{"formula": "PSbSnZn", "sg": "Cc", "xc": "B3LYP", "atomic volume [Å^3/atom]": 28}
{"formula": "AsB4P2Sb", "sg": "P-4m2", "xc": "DFT (PBEsol)", "atomic volume [Å^3/atom]": 13}
{"formula": "Cu2PdTi3", "sg": "P4/mmm", "xc": "DFT (PBEsol)", "atomic volume [Å^3/atom]": 14}
{"formula": "Cd2Hg3S3Se2", "sg": "Imm2", "case": "ε_biax = -2.4% in the (001) plane", "xc": "PET-OMat-S (machine-learned potential)", "atomic volume [Å^3/atom]": 28}
{"formula": "Hg3MgSeTe3", "sg": "Pmm2", "xc": "DFT (PBEsol)", "atomic volume [Å^3/atom]": 33}
{"formula": "ZrGeO4 (zirconium germanate)", "sg": "Cmmm", "case": "uniaxial [100] strain of -0.75%", "xc": "DFT (PBEsol)", "atomic volume [Å^3/atom]": 11, "experimental value": "unstrained ZrGeO4 (I41/a): volume 10.41 Å³/atom (diffraction)"}
{"formula": "Zr3TaC2N2", "sg": "R-3m", "xc": "SCAN+rVV10", "atomic volume [Å^3/atom]": 12}
{"formula": "Cu2CdCl4", "sg": "P-42m", "xc": "DFT (PBEsol)", "atomic volume [Å^3/atom]": 23}
{"formula": "n = 2 Ruddlesden–Popper O7Sr3Ti2", "xc": "DFT-LDA", "atomic volume [Å^3/atom]": 12, "experimental value": "volume 12.92 Å³/atom (diffraction)"}
{"formula": "Co2NbZn", "sg": "Fm-3m", "xc": "r2SCAN meta-GGA", "atomic volume [Å^3/atom]": 13}
{"formula": "I8LiRb3", "sg": "Cm", "xc": "vdW-DF3-opt2", "atomic volume [Å^3/atom]": 45}
{"formula": "TeAsBr", "sg": "P63mc", "xc": "HSE06+D3", "atomic volume [Å^3/atom]": 29}
{"formula": "AsGaInP", "sg": "Pmm2", "case": "uniaxial [001] strain of -1.2%", "xc": "r2SCAN meta-GGA", "atomic volume [Å^3/atom]": 24}
{"formula": "CsCl-type ruthenium monosilicide", "sg": "Pm-3m", "xc": "DFT-LDA", "atomic volume [Å^3/atom]": 12}
{"formula": "Hf3SnC", "sg": "Pm-3m", "xc": "optB88-vdW", "atomic volume [Å^3/atom]": 18}
{"formula": "Mg4S4TeZn", "sg": "I-4", "xc": "DFT (PBEsol)", "atomic volume [Å^3/atom]": 24}
{"formula": "PdRh2", "sg": "I4/mmm", "xc": "TM", "atomic volume [Å^3/atom]": 14}
{"formula": "Hg2Pb3SeTe4", "sg": "R-3m", "xc": "DFT-LDA", "atomic volume [Å^3/atom]": 29}
{"formula": "ClH4K5", "sg": "Immm", "xc": "SevenNet-0 (machine-learned potential)", "atomic volume [Å^3/atom]": 26}
{"formula": "SrCu2O3", "sg": "Cmmm", "case": "at 10 GPa", "xc": "DFT (PBEsol)", "atomic volume [Å^3/atom]": 12}
{"formula": "Ba4MgSn", "sg": "P4/mmm", "xc": "HSE06 hybrid DFT", "atomic volume [Å^3/atom]": 49}
{"formula": "Al3Ti2W", "sg": "P2/m", "xc": "HSE12s+SOC", "atomic volume [Å^3/atom]": 16}
{"formula": "Al2Ga3InP6", "sg": "C222", "xc": "DFT (PBEsol)", "atomic volume [Å^3/atom]": 21}
{"formula": "Al2GaN3", "sg": "Cc", "xc": "DFT (PBEsol)", "atomic volume [Å^3/atom]": 11}
{"formula": "BaRbSb", "sg": "P63/mmc", "xc": "HSE06 hybrid DFT", "atomic volume [Å^3/atom]": 41}
{"formula": "Ag2Pd2SbSn", "sg": "P4mm", "xc": "r2SCAN meta-GGA", "atomic volume [Å^3/atom]": 19}
{"formula": "Mg3OSn", "sg": "Pm-3m", "xc": "DFT-LDA", "atomic volume [Å^3/atom]": 16}
{"formula": "Al3GaLa", "sg": "I4mm", "xc": "r2SCAN meta-GGA", "atomic volume [Å^3/atom]": 21}
{"formula": "Hf2NTiV", "sg": "P4/mmm", "xc": "SevenNet-0 (machine-learned potential)", "atomic volume [Å^3/atom]": 17}
{"formula": "TiPtCuAl", "sg": "F-43m", "xc": "MACE-MPA-0 (machine-learned potential)", "atomic volume [Å^3/atom]": 15}
{"formula": "AuMgZnZr", "sg": "F-43m", "xc": "r2SCAN meta-GGA", "atomic volume [Å^3/atom]": 18}
{"formula": "AgAl3Ti2", "sg": "Cmmm", "xc": "TM", "atomic volume [Å^3/atom]": 16}